Task: estimate the PET-MAD-S 1.6 (machine-learned potential) result for Sc2AlRu3 (P-3m1).
Answer: bulk modulus 154 GPa

Q: What does PBE give for a tin-on-indium substitution (Sn_In) in alpha′-Ag3In (1 out of 8)?
A: The substitution energy is 0.16 eV.

Task: estimate the vdW-DF-cx result for Rb3NaMg4F12 (Im-3m) (remark: doubtful: it includes the strain energy of another functional's geometry).
Answer: energy of mixing from RbMgF3 and NaMgF3 in the Pm-3m structure 4.326 meV/atom

Q: What does GFN1-xTB (tight binding) give for Ga4AlPAs4 (Imm2)?
A: The volume is 23.2 Å³ per atom.

Task: estimate the PBE+D3(BJ) result for HfVS4 (P2/m).
Answer: mean spacing of the layers 5.583 Å

Q: What does PBE give for a (111)-oriented film of Cu3Ni (thickness ~8 Å, Pt replacing the outermost Cu atoms) (remark: doubtful)?
A: The density of states within about 0.2 eV of the Fermi level is 0.992 states/eV per atom.

Q: What does r²SCAN give for a zinc-on-cadmium substitution (Zn_Cd) in CdS (P-3m1) (1 out of 18) (remark: doubtful: it includes the strain energy of another functional's geometry)?
A: The substitution energy is 0.31 eV.

Task: estimate the PBE0@PBE result for the (001) alpha-cristobalite GeO2 surface (P41212) (5.4-Å-thick slab).
Answer: calculated smallest direct gap 4.815 eV
Measurements on bulk GeO2 (rutile, P42/mnm) find a band gap of 4.68 eV (10 K, optical absorption).